DFT results

| crystal | space group | case | theory | result | observed |
|---|---|---|---|---|---|
| GaGeSe | P3m1 | - | HSE06 | smallest HSE06 direct gap between the first and second conduction bands near the band edge (up to 5 eV) 1.05 eV; HSE06 electron effective mass averaged in the layer plane 0.13 mₑ | - |
| PtS | P4_2/mmc | carriers: holes | HSE06 with spin-orbit coupling where it matters, at 300 K | m*_DOS,h (HSE06) 0.74 mₑ | - |
| BiV3O9 | C222_1 | - | DD-r²SCANH with spin-orbit coupling | lowest direct band-to-band transition energy minus band gap in DD-r2SCANH 0.07 eV | - |
| Sr2In3GaAs4 | P3m1 | (11-20) surface | r²SCAN | workfunction 3.52 eV | - |
| Sc17CO6N10 | C2/m | - | r²SCAN | visible light transmittance of a film 200 nm thick 20 %; R(555 nm) 6 % | - |
| KYTe2 | R-3m | - | r²SCAN | bulk modulus 30 GPa | - |
| ordered Hf0.5Ti0.5Ge2 | F222 | spin-orbit: if heavy | the bands' velocities (r²SCAN, with PBEsol's spin-orbit correction) | Drude plasma frequency from r2SCAN, SOC-corrected where applicable 5.32 eV | - |
| ordered Zr0.5Ti0.5N | I4_1/amd | - | r²SCAN | bulk modulus 272 GPa | - |
| Re2CoGaGe4 | P-4n2 | - | r²SCAN | calculated energy gap 0.10 eV | - |
| Ti4N3 | Cmmm | - | r²SCAN | formation energy from the elements -1.76 eV atom⁻¹ | - |
| PtGeO4 | Cmmm | - | r²SCAN | formation energy from the elements -1.18 eV atom⁻¹ | - |
| CeBiNTe2 | P4/nmm | - | r²SCAN | net magnetic moment μ 0.00 μB per atom | - |
| Zr2Nb2In | I4/mmm | - | linear response in r²SCAN | electron-phonon coupling constant λ 0.76 | - |
| HgSnSe3 | C222 | - | HSE06 | calculated smallest direct band-gap energy Eg,dir 1.12 eV | - |
| Hf2Ta2C3Se2 | P-3m1 | - | r²SCAN+rVV10 | shear elastic modulus 61 GPa; elastic modulus 152 GPa | - |
| ordered TlIn0.5Ga0.5Te2 | I-42m | temperature: 600, bands: hse06, carriers: electrons, doping: 19 | AMSET without the carriers' screening of phonons (r²SCAN's bands fitted to HSE06's, with spin-orbit coupling) | AMSET-calculated electron mobility μe at 600 K 21 cm²/(V s); AMSET electron mobility along the second-best axis at 600 K 19 cm²/(V s); relative contribution of polar optical phonons to electron scattering in the pure crystal at 600 K 96 %; polar optical phonon scattering rate of electrons in the pure crystal at 600 K 183.7 per ps; AMSET-calculated mobility at 600 K for an electron concentration of 10¹⁹ cm⁻³ 20 cm²/(V s); electrical conductivity at an electron concentration of 10¹⁹ cm⁻³ and 600 K (AMSET) 33 S/cm | - |
| Ba2OSe | P4/nmm | - | Meep, on r²SCAN+rVV10 with the gap of HSE06 | wire-grid PER at 193 nm 35.1 dB; wire-grid polarizer transmittance at 193 nm 28 % | - |
| FeCo2Be | P4/mmm | - | r²SCAN | density ρ 7.46 g/cm³; E_compound − E_competing phases 44 meV/atom; atomization energy per atom 4.63 eV atom⁻¹; total DOS at the Fermi energy 0.39 per eV per atom | - |
| Na2S3 | Pnma | - | r²SCAN+rVV10 | net magnetic moment μ 0.00 μB per atom | - |
| Rh3Zn2Al | Cmmm | - | r²SCAN | atomic volume 13.2 Å³/atom | - |
| MoNS | P6_3/mmc | - | r²SCAN+rVV10 | atomic volume 13.5 Å³/atom | - |
| Tl3VO4 | I-43m | - | HSE06 | valence band complexity factor Nv*K* from HSE06 10.8; minimum effective mass of holes over all directions at the HSE06 level 1.88 mₑ; HSE06 hole effective mass along the heaviest direction 1.88 mₑ; minimum same-k energy spacing between the topmost valence band and the next near the valence band maximum in HSE06 0.14 eV; assured Nv*K* for holes (HSE06) 5.3; assured valence-band density of states effective mass at the HSE06 level 6.32 mₑ | - |
| Zr2Si | I4/mcm | - | PBEsol | density ρ 6.18 g/cm³; E_compound − E_competing phases -39 meV/atom; total DOS at the Fermi energy 0.51 per eV per atom | density = 5.99 g/cm³ (tetragonal, theoretical density) |
| (0001) Ti5Ge2N8 surface | R-3m | - | r²SCAN | workfunction 5.37 eV | - |
| ReB2 | R-3m | - | optB86b-vdW | net magnetic moment μ 0.00 μB per atom | - |
| zinc-blende BP | F-43m | - | HSE06+D3 | calculated energy gap 1.91 eV | band gap = 2.0 eV (zinc blende) |
| Co5Ge2B | I4/mcm | (112) surface | r²SCAN | specific surface energy 1.63 J/m^2 | - |
| KNbO3 | Amm2 | - | r²SCAN | formation energy from the elements -2.78 eV atom⁻¹ | formation enthalpy = -1336 kJ/mol, or -2.769 eV/atom (orthorhombic perovskite, powder, 298 K, oxide melt solution calorimetry with thermochemical cycle) |
| Cs2MnZrTa2O6F6 | C2/m | - | r²SCAN+U+rVV10 | shear elastic modulus 44 GPa; elastic modulus 110 GPa | - |
| (100) ZnBeS2 surface | Pna2_1 | - | r²SCAN | specific surface energy 0.55 J/m^2 | - |
| HgTiO3 | R-3 | - | HSE06 | formation energy from the elements -1.97 eV atom⁻¹ | - |
| CaMg4SnBi2 | P6_3/mmc | - | perturbation theory (r²SCAN) | clamped-ion permittivity ε∞ used for AMSET transport calculations 12.5 | - |